TlIn2P3 in P3m1, +4.5% uniaxial strain along [1-100] by PBEsol → lattice constant a 4.315 Å, lattice constant c 10.16 Å, density 5.509 g/cm³, mean distance to the nearest neighbour 2.561 Å, shortest distance from P to its first shell of neighbours 2.545 Å, longest distance from P to its first shell of neighbours 2.617 Å
MgSiO3 in No. 12, +4.5% biaxial strain in the (001) plane by PBEsol → lattice constant a 13.09 Å, lattice constant b 3.033 Å, lattice constant c 5.515 Å, density 3.091 g/cm³, mean distance to the nearest neighbour 1.718 Å, shortest distance from Mg to its first shell of neighbours 1.996 Å; vs measured: unstrained MgSiO3 (enstatite, Pbca): density 3190 kg/m³
RuNiAl2 in No. 123 by PBEsol → lattice constant a 2.971 Å, lattice constant c 5.673 Å, density 7.090 g/cm³, mean distance to the nearest neighbour 2.533 Å, shortest distance from Al to its first shell of neighbours 2.532 Å, longest distance from Al to its first shell of neighbours 2.971 Å
In3AlSb4 in No. 156 by PBEsol → lattice constant a 4.536 Å, lattice constant c 14.93 Å, density 5.358 g/cm³, mean distance to the nearest neighbour 2.763 Å
A15 Ta3Au by PBEsol → lattice constant a 5.187 Å, density 17.61 g/cm³, mean distance to the nearest neighbour 2.670 Å; vs measured: a = 5.222 Å (Cr3Si type)
Sc2CoGa8 in P4/mmm by PBE → lattice constant a 4.135 Å, lattice constant c 10.80 Å
CoAgSi2 in Pmn21, at 6 GPa by PBEsol → lattice constant a 3.103 Å, lattice constant b 5.643 Å, lattice constant c 6.040 Å, density 7.002 g/cm³, mean distance to the nearest neighbour 2.318 Å
GeSi2C2Sn in No. 156, +3.6% biaxial strain in the (0001) plane by PBEsol → lattice constant a 3.614 Å, lattice constant c 8.626 Å, density 4.622 g/cm³, mean distance to the nearest neighbour 2.006 Å, shortest distance from Si to its first shell of neighbours 1.863 Å, longest distance from Si to its first shell of neighbours 2.157 Å
ZnCdW2O6 in No. 155 by PBEsol → lattice constant a 5.534 Å, lattice constant c 12.51 Å, density 9.628 g/cm³, mean distance to the nearest neighbour 2.028 Å, shortest distance from Zn to its first shell of neighbours 2.075 Å, longest distance from Zn to its first shell of neighbours 2.075 Å
NbAs2 in No. 12 by PBEsol → lattice constant a 9.334 Å, lattice constant b 3.364 Å, lattice constant c 7.772 Å, density 7.583 g/cm³, mean distance to the nearest neighbour 2.597 Å, β of the conventional cell 119.4 °; vs measured: a = 9.354, b = 3.381, c = 7.799 Å (on the paper's own axes), density 7.41 g/cm³ (monoclinic)
Hf3Zr2S10 in No. 12, +1% uniaxial strain along [010] by PBE+D3(BJ) → lattice constant a 31.22 Å, lattice constant b 3.650 Å, lattice constant c 5.730 Å, density 5.283 g/cm³, mean distance to the nearest neighbour 2.538 Å, shortest distance from Zr to its first shell of neighbours 2.555 Å
TaNbC2 in P-6, -2.4% biaxial strain in the (0001) plane by PBEsol → lattice constant a 5.117 Å, lattice constant c 6.109 Å, density 10.71 g/cm³, mean distance to the nearest neighbour 2.144 Å, shortest distance from Nb to its first shell of neighbours 2.139 Å, longest distance from Nb to its first shell of neighbours 2.168 Å
SnSiGe2 in No. 156, -1.6% biaxial strain in the (0001) plane by PBE → lattice constant a 4.114 Å, lattice constant c 20.63 Å, density 4.812 g/cm³, mean distance to the nearest neighbour 2.490 Å, shortest distance from Sn to its first shell of neighbours 2.589 Å, longest distance from Sn to its first shell of neighbours 2.680 Å
Mg6CdZnO8 in No. 65 by LDA → lattice constant a 6.022 Å, lattice constant b 17.06 Å, lattice constant c 2.998 Å, density 4.869 g/cm³, mean distance to the nearest neighbour 2.065 Å
LiYCo2F8 in No. 97 by PBE+U → lattice constant a 5.248 Å, lattice constant c 10.43 Å
BaSrBi6 in P4/mmm by PBEsol → lattice constant a 5.006 Å, lattice constant c 10.18 Å, density 9.625 g/cm³, mean distance to the nearest neighbour 3.534 Å, shortest distance from Sr to its first shell of neighbours 3.532 Å, longest distance from Sr to its first shell of neighbours 3.540 Å